{"compound": "La3PtGa5O14", "space_group": "P321", "method": "GW (G0W0@r2SCAN)", "calculated minimum vertical gap between the valence and conduction bands [eV]": 4.78, "Z(VBM)": 0.77, "quasi-particle pole strength at the conduction band bottom": 0.79, "calculated Eg^SOC [eV]": 4.62, "calculated min. direct gap (incl. SOC) [eV]": 4.69}
{"compound": "Li3ZrV2Se6", "space_group": "C2/m", "method": "HSE06", "calculated minimum vertical gap between the valence and conduction bands [eV]": 1.22}
{"compound": "MoS2", "space_group": "P-6m2", "method": "HSE06", "calculated minimum vertical gap between the valence and conduction bands [eV]": 2.14, "calculated Eg^SOC [eV]": 1.76}
{"compound": "Sr2LaGaSe5", "space_group": "Cmc2_1", "method": "HSE06", "calculated minimum vertical gap between the valence and conduction bands [eV]": 1.95, "calculated Eg^SOC [eV]": 1.87}
{"compound": "CaMg2(PO4)2", "space_group": "P-3", "method": "HSE06", "calculated minimum vertical gap between the valence and conduction bands [eV]": 6.82, "calculated Eg^SOC [eV]": 6.81}
{"compound": "NaBeCrSe3", "space_group": "Cmcm", "method": "HSE06", "calculated minimum vertical gap between the valence and conduction bands [eV]": 1.74}
{"compound": "LaI2F", "space_group": "R3m", "method": "HSE06", "calculated minimum vertical gap between the valence and conduction bands [eV]": 3.71, "calculated Eg^SOC [eV]": 3.35, "calculated min. direct gap (incl. SOC) [eV]": 3.35}
{"compound": "LiAlPo2", "space_group": "I-42d", "method": "HSE06", "calculated minimum vertical gap between the valence and conduction bands [eV]": 2.05, "calculated Eg^SOC [eV]": 1.23, "calculated min. direct gap (incl. SOC) [eV]": 1.23}
{"compound": "Pb2Fe(CN)6", "space_group": "P-3", "method": "HSE06", "calculated minimum vertical gap between the valence and conduction bands [eV]": 4.77, "calculated Eg^SOC [eV]": 4.25, "calculated min. direct gap (incl. SOC) [eV]": 4.28}
{"compound": "KNdTe4", "space_group": "P4/nbm", "method": "HSE06", "remark": "4f levels left out", "calculated minimum vertical gap between the valence and conduction bands [eV]": 1.57, "calculated Eg^SOC [eV]": 0.72, "calculated min. direct gap (incl. SOC) [eV]": 1.50}
{"compound": "Ba3(BO3)P", "space_group": "P63/mmc", "method": "HSE06", "calculated minimum vertical gap between the valence and conduction bands [eV]": 2.52, "calculated Eg^SOC [eV]": 2.27}
{"compound": "AgSO4", "space_group": "I-4", "method": "HSE06", "calculated minimum vertical gap between the valence and conduction bands [eV]": 2.08}
{"compound": "rhombohedral GdOF", "method": "HSE06", "calculated minimum vertical gap between the valence and conduction bands [eV]": 6.38}
{"compound": "Cs2Na2CeSe4", "space_group": "C2/m", "method": "HSE06", "calculated minimum vertical gap between the valence and conduction bands [eV]": 1.96, "calculated Eg^SOC [eV]": 1.59, "calculated min. direct gap (incl. SOC) [eV]": 1.80}
{"compound": "KSrVO4", "space_group": "Pnma", "method": "r2SCAN", "calculated minimum vertical gap between the valence and conduction bands [eV]": 4.28}
{"compound": "VI3", "space_group": "C2/c", "method": "HSE06", "calculated minimum vertical gap between the valence and conduction bands [eV]": 1.71, "calculated Eg^SOC [eV]": 1.45, "measured": "VI3 (phase not stated): band gap 0.6 eV (bulk)"}
{"compound": "Li3Mg2IrO6", "space_group": "C2/m", "method": "r2SCAN", "calculated minimum vertical gap between the valence and conduction bands [eV]": 0.27, "calculated Eg^SOC [eV]": 0.15}
{"compound": "K3SnF7", "space_group": "Cm", "method": "HSE06", "calculated minimum vertical gap between the valence and conduction bands [eV]": 6.73, "calculated Eg^SOC [eV]": 6.60, "calculated min. direct gap (incl. SOC) [eV]": 6.74}
{"compound": "Fr2CuAmCl6", "space_group": "Fm-3m", "method": "HSE06", "calculated minimum vertical gap between the valence and conduction bands [eV]": 1.22}
{"compound": "NaPTeO5", "space_group": "P-1", "method": "HSE06", "calculated minimum vertical gap between the valence and conduction bands [eV]": 5.19, "calculated Eg^SOC [eV]": 5.03, "calculated min. direct gap (incl. SOC) [eV]": 5.13, "measured": "band gap 3.83 eV (powder, 298 K, UV-vis-NIR diffuse reflectance)"}
{"compound": "Cd4Al6PoO12", "space_group": "I-43m", "method": "HSE06", "calculated minimum vertical gap between the valence and conduction bands [eV]": 3.34, "calculated Eg^SOC [eV]": 2.87, "calculated min. direct gap (incl. SOC) [eV]": 2.87}
{"compound": "TlRuO4Cl", "space_group": "C2/m", "method": "HSE06", "calculated minimum vertical gap between the valence and conduction bands [eV]": 1.47, "calculated Eg^SOC [eV]": 1.43, "calculated min. direct gap (incl. SOC) [eV]": 1.48}
{"compound": "BaNiCr2O8", "space_group": "R-3", "method": "HSE06", "calculated minimum vertical gap between the valence and conduction bands [eV]": 3.75}
{"compound": "EuPd(IO3)4", "space_group": "P1", "method": "HSE06", "calculated minimum vertical gap between the valence and conduction bands [eV]": 0.52}